Compound, Space group, lab value, Functional, Cell volume per atom [Å^3/atom]
potassium hexabromoselenate(IV), Fm-3m, volume = 30.91 Å³/atom (diffraction), PET-OMAD-S (machine-learned potential), 30.8